Simulation summary

* AgCd2AlSe4 [I-42m]: N12 volume per atom 26.3 A^3/atom
* SnBa2SbO6 [Fm-3m, cubic]: GGA-PBEsol VRH Poisson's ratio 0.256, longitudinal acoustic velocity (polycrystalline average) 6.069 km s⁻¹, S-wave velocity of the polycrystalline material 3.478 km s⁻¹, Θ_D (elastic) 470.8 K
* hcp Au [P63/mmc, hexagonal], initial structure: hcp: HISS+SOC (remark: doubtful: it includes the strain energy of another functional's geometry) E − E_fcc 31.37 meV per atom
* Li2MgCdN2 [R3m]: GGA-PBEsol enthalpy of formation -0.37 eV/atom
* yttrium titanium nitride YTi2N3 [I4/mmm, tetragonal], P = 3 GPa: SevenNet-0 (machine-learned potential) volume per atom 11.2 A^3/atom
* L10 IrTi: PET-OMAD-S (machine-learned potential) lowest optical phonon frequency at Γ (imaginary shown as negative) 168.7 cm^-1
* Ca3AlGa2Si2NbO14 [C2, monoclinic], +0.5% [100] uniaxial strain: GGA-PBEsol energy relative to the unstrained structure 0.102 meV per atom, uniaxial stress (tension positive) 0.551 GPa
* Ga3AlN3As [Pm], +2.4% biaxial strain in the (001) plane, other dimensions held: SevenNet-0 (machine-learned potential) lowest optical phonon frequency at Γ (imaginary shown as negative) 72.93 cm^-1
* HfMoC2 [R3m]: BLYP volume per atom 11.9 A^3/atom
* NbAu3Se3Te [R3m, rhombohedral]: HSE a-axis length 8.807 Å, cell length c 10.36 Å, theoretical density 7.506 g/cm3, mean nearest-neighbour distance 2.544 Å, mean separation ⟨d⟩ between selenium and its 4 closest neighbors 2.574 Å
* K3RbI4Br2Cl2 [P1, triclinic]: HSE (remark: doubtful) directional harmonic mean hole mass ⟨1/m_h*⟩⁻¹ 2.131 m_e
* titanium nitride TiN [P-6m2, hexagonal]: r²SCAN volume per atom 9.8 A^3/atom; vs measured: TiN (Fm-3m): volume = 9.49 Å³/atom (diffraction)